MACE-MPA-0 (machine-learned potential) predicts that Hf<sub>6</sub>N<sub>2</sub>O (P-31m, no. 162) (P = 5 GPa) has a lowest optical phonon at the zone centre (negative if imaginary) of 90.07 cm⁻¹. HSE gives Sr<sub>3</sub>SSe<sub>2</sub> (P-3m1, no. 164) (uniaxial strain ∥ [1-100]: +1%) a volume of 29.8 Å³ per atom. GGA-PBEsol gives AlRhMoNb (P4mm, no. 99) a resistivity times mean free path, ρλ (in the basal plane) of 8.689 10⁻¹⁶ Ω m² and a resistivity times mean free path, ρλ (along c) of 15.14 10⁻¹⁶ Ω m². WC predicts that Nb3As (Pm-3n) has a formation energy of -0.41 eV per atom. MS-B86bl gives TiGe (Cmcm, no. 63) a formation energy of -0.65 eV per atom. GGA-PBEsol predicts that EuIn2O4I (P4/mmm) has a lowest optical phonon at the zone centre (negative if imaginary) of -52.83 cm⁻¹. vdW-DF-cx predicts that AlInSi2O7 (C2) has a formation energy of -2.70 eV per atom. GGA-PBEsol gives BaPtGa2 (R-3m) a density of states within about 0.2 eV of the Fermi level of 0.796 states/eV per atom, a mean Fermi velocity of 4.501 10⁵ m/s, a shear modulus (Hill average) of 28.64 GPa, a Young's modulus (Hill average) of 75.24 GPa, an elastic constant C11 of 140.1 GPa and an elastic constant C12 of 65.14 GPa. r²SCAN+D4 predicts that Mg2SiSe4 (I-42m) has a volume of 26.6 Å³ per atom. LAK predicts that CoZn<sub>3</sub>N (P4/mmm, no. 123) (uniaxially strained by +2% along [001], zero transverse strain) has a density of states within about 0.2 eV of the Fermi level of 0.423 states/eV per atom, a spin polarisation near the Fermi level of -26.50 % and a largest spin moment on one atom of 1.524 μB. HSE gives Cd2Ge2AsP3 (C2) a lowest optical phonon at the zone centre (negative if imaginary) of 61.37 cm⁻¹. r²SCAN gives ZrMg<sub>2</sub>O<sub>4</sub> (C2/m, no. 12) a transverse speed of sound in a polycrystal of 4.114 km/s and an elastic Debye temperature of 584.1 K. GGA-PBEsol gives Y3CuSnS7 (P63) (+3% biaxial strain in the (0001) plane, other dimensions held) (remark: without LO-TO splitting) a highest zone-center phonon frequency of 375 cm⁻¹. HSE gives ZnRb<sub>2</sub>GeTe<sub>4</sub> (I-42m, no. 121) a theoretical smallest direct gap of 1.673 eV. optB88-vdW predicts that NiFe<sub>3</sub>Zr<sub>8</sub> (P422, no. 89) has a volume of 18.6 Å³ per atom. r²SCAN+D3(BJ) predicts that Be2RuH6 (Fm-3m) has a hole mass (harmonic mean over directions) of 0.440 m_e. SevenNet-0 (machine-learned potential) gives BaRbBO<sub>3</sub> (C2/m, no. 12) a lowest optical phonon at the zone centre (negative if imaginary) of -77.98 cm⁻¹. HSE06+D3(BJ) gives MgGeN2 (R3m) a theoretical smallest direct gap of 1.528 eV. In the lab, MgGeN2 (Pna21) shows a band gap of 4.28 eV (film, optical transmittance). HSE gives Sn3Ge5 (Cm) a theoretical band gap of 0.00 eV. TPSS predicts that Nb<sub>4</sub>TiTaSi<sub>4</sub> (P4/m, no. 83) has a density of states within about 0.2 eV of the Fermi level of 0.546 states/eV per atom. optB88-vdW gives Nb4GeC2Sb (P-6m2) a density of states within about 0.2 eV of the Fermi level of 0.552 states/eV per atom. r²SCAN gives ordered Mg<sub>0.75</sub>Hg<sub>0.25</sub>Te (P-43m, no. 215) (P = 6 GPa) a volume of 30.3 Å³ per atom. PET-MAD-S 1.6 (machine-learned potential) predicts that In<sub>3</sub>AlN<sub>2</sub>PAs (P1, no. 1) (uniaxial strain ∥ [001]: -3%) has a lowest optical phonon at the zone centre (negative if imaginary) of 83.35 cm⁻¹. GGA-PBEsol predicts that C (Fd-3m) (+1.5% biaxial strain in the (110) plane) has a volume of 5.8 Å³ per atom. Experiment gives unstrained C (Fd-3m) a volume of 5.67 Å³/atom (323 K, diffraction). r²SCAN predicts that Mn<sub>2</sub>ScSi<sub>2</sub> (I4/mmm, no. 139) has a density of states within about 0.2 eV of the Fermi level of 0.539 states/eV per atom, a spin polarisation near the Fermi level of -21.80 % and a largest spin moment on one atom of 2.360 μB. WC gives NaRb<sub>5</sub>O<sub>2</sub>Te (P4/mmm, no. 123) a hole mass (harmonic mean over directions) of 2.474 m_e. r²SCAN predicts that stannite copper zinc germanium selenide (I-42m, no. 121) (ε<sub>biax</sub> = +2% in the (001) plane) has a strain normal to the (001) plane of -2.411 %. M08-SO predicts that TaMg<sub>2</sub>N<sub>3</sub> (Cmc2<sub>1</sub>, no. 36) has a theoretical band gap of 6.77 eV. M06-SX predicts that TlAgTe (P4/nmm, no. 129) (remark: doubtful: it includes the strain energy of another functional's geometry) has an energy relative to the Pnma structure of 9.09 meV/atom. SevenNet-0 (machine-learned potential) gives Ni<sub>4</sub>Pt (I4/m, no. 87) (uniaxial strain ∥ [110]: -3%) a lowest optical phonon at the zone centre (negative if imaginary) of 130.5 cm⁻¹. r²SCAN+D3(BJ) predicts that AuRbS<sub>2</sub> (P4/mbm, no. 127) (remark: doubtful: it includes the strain energy of another functional's geometry) has a formation energy of -0.74 eV per atom. vdW-DF3-opt1 predicts that Cd2ZnSe3 (I-4m2) (at 6 GPa) has a volume of 23.8 Å³ per atom.